Crystal & Symmetry & Functional & Remark & Result & experimental value \\
\hline
BaNi3In4Ga & P6/mmm & r2SCAN meta-GGA & - & volume 22.4 Å³/atom & - \\
Mn8Al9Si7 & P4mm & r2SCAN meta-GGA & the magnetic order is undecided & largest atomic moment 2.83 μB; magnetisation 0.09 T; size of the spin polarisation at Fermi level 44 %; lead of parallel spins over the best other order 0.0 meV per magnetic atom & - \\
LuAlO3 & P63cm & HSE06 hybrid DFT & - & volume 11.2 Å³/atom & - \\
SrCu2As2 & I4/mmm & HSEsol & - & calculated band gap 0.00 eV & band gap 0 eV (metallic, no gap) \\